| formula | space group | method | atomic volume [Å³/atom] | lab value |
|---|---|---|---|---|
| AlGaLa | P6̄m2, no. 187 | DFT (PBEsol) | 23.8 | - |
| LiScHf2Ge2 | P-4m2 | DFT (PBE) | 18.5 | - |
| SrAl₂S₄ (strontium thioaluminate) | P2₁/c, no. 14 | r2SCAN meta-GGA | 25.6 | - |
| CuCrO₄ (copper(II) chromate) | I4̄, no. 82 | r²SCAN+U | 14.1 | - |
| MgRh2Ge | Fm-3m | DFT (PBEsol) | 13.7 | - |
| IrCa₂B | P3̄m1, no. 164 | r2SCAN meta-GGA | 20.5 | - |
| PtCa₂Ge₃ | Pmm2, no. 25 | r2SCAN meta-GGA | 22.4 | PtCa2Ge3 (P6/mmm): volume = 21.75 Å³/atom (diffraction) |
| AlNa₃Rb₂O₄ | C2, no. 5 | r2SCAN meta-GGA | 16.0 | - |
| Ni₄La₃Ge₂Si₂ | I4/mmm, no. 139 | r²SCAN+rVV10 | 18.4 | - |
| K2Li4O3 | I4/mmm | r²SCAN+rVV10 | 11.2 | - |
| alpha-alumina | - | r²SCAN+rVV10 | 8.4 | volume = 8.49 Å³/atom (diffraction) |
| U₂PbO₇ | R3̄m, no. 166 | r2SCAN meta-GGA | 13.6 | - |
| Li2GeO3 | Cmc21 | r2SCAN meta-GGA | 10.6 | volume = 10.66 Å³/atom (diffraction) |
| Ca5Si2N6 | C2/c | r2SCAN meta-GGA | 14.2 | Ca5Si2N6 (C2/m): volume = 14.34 Å³/atom (293 K, diffraction) |
| TaAs2 | C2/m | r²SCAN+rVV10 | 17.9 | - |
| Pd₃SrCsSb₃ | Pmmm, no. 47 | r²SCAN+rVV10 | 27.4 | - |
| Rb2BiCl4F | Cmcm | r²SCAN+rVV10 | 31.1 | - |
| Ta₂Sn₂Pb₄O₁₃ | Imm2, no. 44 | r²SCAN+rVV10 | 14.2 | - |
| SnIrZr | P6̄2c, no. 190 | r2SCAN meta-GGA | 19.2 | SnIrZr (P-62m): volume = 18.88 Å³/atom (diffraction) |
| B19 IrW | Pmma, no. 51 | r2SCAN meta-GGA | 14.9 | volume = 14.78 Å³/atom (diffraction) |
| PbAu₄Th | F4̄3m, no. 216 | r2SCAN meta-GGA | 21.7 | - |
| LaCo4B4 | P42/n | r2SCAN meta-GGA | 10.7 | - |
| LaPb₂F₇ | Imm2, no. 44 | r2SCAN meta-GGA | 15.7 | - |
| PbCuLa | F4̄3m, no. 216 | r2SCAN meta-GGA | 26.2 | - |